We ran PBE+U on As1 Mn1 O7 Y2 (Imma) and found that its largest atomic spin magnetic moment is 3.900 Bohr magnetons.

We ran PW91+U on Mn2Ta2O7 (Fd-3m) (remark: not the ground state) and found that its largest atomic spin magnetic moment is 4.702 Bohr magnetons.

When Co6 Mn3 Sb1 Zn2 (P-3m1) is calculated with PBEsol, the largest atomic spin magnetic moment is 2.845 Bohr magnetons.

When Bi1 Fe5 Na2 (Cmcm) is calculated with PBE, the largest atomic spin magnetic moment is 2.630 Bohr magnetons.

When Cr3 O8 Sb1 Zn2 (C2/m) is calculated with PBE+U, the largest atomic spin magnetic moment is 2.940 Bohr magnetons.

When Co1 Pt1 Ru1 Ta1 (P4mm) is calculated with PBEsol (remark: doubtful), the largest atomic spin magnetic moment is 0.002 Bohr magnetons.

We ran r2SCAN+rVV10 on rutile iron(II) fluoride and found that its largest atomic spin magnetic moment is 3.391 Bohr magnetons. Experimentally, FeF2 (P42/mnm) has an ordered moment of 4.05 μB (rutile, powder, for Fe, neutron diffraction).

When Fe1 Hf1 Si2 (Immm) is calculated with PBE, the largest atomic spin magnetic moment is 0.000 Bohr magnetons.

When Fe1 Pd4 Pt3 (I4/mmm) is calculated with PW91, the largest atomic spin magnetic moment is 3.337 Bohr magnetons.

When tetragonal Ruddlesden–Popper La4310 is calculated with revPBE (remark: doubtful), the largest atomic spin magnetic moment is 0.310 Bohr magnetons.

When Ba2 O6 Ru1 Ti1 (P4/mmm) (-1% (001) biaxial strain) is calculated with PBEsol (remark: doubtful), the largest atomic spin magnetic moment is 0.190 Bohr magnetons.

When Ca2Cr2O5 (Pbam) (+1% biaxial strain in the (001) plane) is calculated with r2SCAN (remark: not the ground state), the largest atomic spin magnetic moment is 2.297 Bohr magnetons, the energy relative to the unstrained structure is 1.491 meV atom⁻¹ and the avg. in-plane stress (+ = tension) is 1.954 GPa.

We ran HSE06 on O4 Ti1 V1 (Cmmm) and found that its largest atomic spin magnetic moment is 0.793 Bohr magnetons.

We ran HSE06 on Br1 Cl1 H4 Mn1 O2 (Cm) (+1.5% [010] uniaxial strain) and found that its largest atomic spin magnetic moment is 4.599 Bohr magnetons.

When Ba3RhMn2O9 (R3m) is calculated with PBEsol, the largest atomic spin magnetic moment is 2.239 Bohr magnetons.

When orthorhombic chromium vanadate (Cmcm) is calculated with PW91, the largest atomic spin magnetic moment is 2.913 Bohr magnetons. In experiments on it, the ordered moment is 2.1 μB (for Cr, 4.2 K).